DFT results

[r2SCAN] cubic WCoBa2O6 [Fm-3m]: average volume per atom = 13 Å³ per atom [expt.: volume = 13.30 Å³/atom (diffraction)]
[AM05] Nd3Te4 [I-43d]: lattice parameter a = 9.393 Å [expt.: a = 9.43 Å (Th3P4 type)]
[HSEsol] rocksalt ZrC: bulk modulus B0 = 247 GPa [expt.: bulk modulus = 206 GPa (298 K)]
[vdW-DF-cx] trigonal FeBr2 [P-3m1]: E_form = -0.4 eV per atom [expt.: formation enthalpy = -249.8 kJ/mol (298 K)]
[PBE] spinel In2CdO4: lattice parameter a = 9.313 Å [expt.: a = 9.167 Å (spinel)]
[B3LYP] BeAl6O10 [P21/c]: E_form = -3.4 eV per atom [expt.: BeAl6O10 (phase not stated): formation enthalpy = -5624 kJ/mol (298 K)]
[PBE+D3] demicheleite-(Cl) (BiSCl) [Pnma]: calculated energy gap = 1.8 eV [expt.: band gap = 1.9 eV (powder)]
[vdW-DF-cx] rhombohedral BiTlTe2 [R-3m]: lattice parameter a = 4.512 Å, lattice parameter c = 23.255 Å [expt.: a = 4.509, c = 23.13 Å (F5_1)]
[r2SCANh] cubic SiI4 [Pa-3]: average volume per atom = 47 Å³ per atom [expt.: volume = 42.98 Å³/atom (diffraction)]
[r2SCANh] monoclinic Cu4KAsS4 [P21]: E_form = -0.5 eV per atom
[rev-vdW-DF2] monoclinic GaTlSe2 [C2/c] (remark: it relaxed far from the starting structure): calculated energy gap = 1.2 eV [expt.: band gap = 1.93 eV (indirect)]
[G0W0@r2SCAN] AlSb [F-43m], on the r2SCAN+rVV10 structure: calculated energy gap = 2.0 eV [expt.: band gap = 1.6 eV]
[RPBE] tetragonal Ga3Co [P42/mnm]: E_form = -0.2 eV per atom [expt.: formation enthalpy = -117.6 kJ/mol (powder, 298 K, direct synthesis calorimetry)]
[optB88-vdW] tetragonal Ag5CsTe3 [P42/mnm]: lattice parameter a = 14.740 Å, lattice parameter c = 4.605 Å [expt.: a = 14.672, c = 4.601 Å (diffraction)]
[vdW-DF-cx] B1 CsH: bulk modulus B0 = 10 GPa [expt.: bulk modulus = 7.6 GPa (X-ray diffraction)]
[revTPSS] tetragonal La2O2Te [I4/mmm]: lattice parameter a = 4.124 Å, lattice parameter c = 13.035 Å [expt.: a = 4.113, c = 13.08 Å (diffraction)]
[G0W0@HSE06] cotunnite (PbCl2) [Pnma], on the r2SCAN+rVV10 structure: calculated energy gap = 5.8 eV [expt.: band gap = 4.86 eV (probably a direct gap, at an unstated temperature, from optical spectra, on microcrystals embedded in NaCl)]
[r2SCAN] tetragonal Hg6Cs2S7 [P42nm]: average volume per atom = 28 Å³ per atom [expt.: volume = 27.62 Å³/atom (215 K, diffraction)]
[PBE] trirutile-type Ta2MgO6: static dielectric constant ε0 = 35 [expt.: static permittivity = 28 (powder, microwave dielectric measurement)]
[r2SCAN] sillenite Bi12SiO20: elastic stiffness coefficient c66 = 22.8 GPa
[MS2] ilmenite TiFeO3 [R-3]: bulk modulus B0 = 230 GPa [expt.: bulk modulus = 170 GPa (ilmenite)]
[HSE06+D3] monoclinic CdK3B5O10 [P21/c]: calculated energy gap = 5.8 eV
[revPBE+D3] tetragonal TlSe: average volume per atom = 28 Å³ per atom [expt.: volume = 28.02 Å³/atom (diffraction)]
[r2SCANh] C15 TaV2 [Fd-3m]: average volume per atom = 15 Å³ per atom [expt.: volume = 15.29 Å³/atom (diffraction)]
[rVV10] In(OH)3 [R-3]: average volume per atom = 9 Å³ per atom
[HSE06] Al2Mn3Si3O12 garnet: Mn spin moment = 4.36 μ_B
[HSE06] monoclinic CsSbSe2 [P21/c]: average volume per atom = 38 Å³ per atom [expt.: volume = 35.65 Å³/atom (diffraction)]
[vdW-DF2] cubic Co3O4: bulk modulus B0 = 180 GPa [expt.: bulk modulus = 190 GPa]
[LAK] Hg3AsS4Cl [P63mc]: lattice parameter a = 7.657 Å, lattice parameter c = 9.343 Å [expt.: a = 7.45, c = 9.022 Å (single crystal, 293 K, single-crystal X-ray diffraction)]
[LDA] triclinic InTlP2Se6 [P-1]: lattice parameter a = 6.351 Å, lattice constant b = 7.355 Å, lattice parameter c = 11.924 Å, unit-cell parameter α = 99.94 deg, β angle = 93.90 deg, lattice angle γ = 114.40 deg
[r2SCAN] trigonal In2Zn3S6 [P3m1]: E_form = -0.8 eV per atom
[r2SCAN+D4] monoclinic LiNaHSiB3O8 [P21/c]: elastic stiffness coefficient c33 = 132 GPa, elastic stiffness coefficient c44 = 35.1 GPa, elastic stiffness coefficient c66 = 31.0 GPa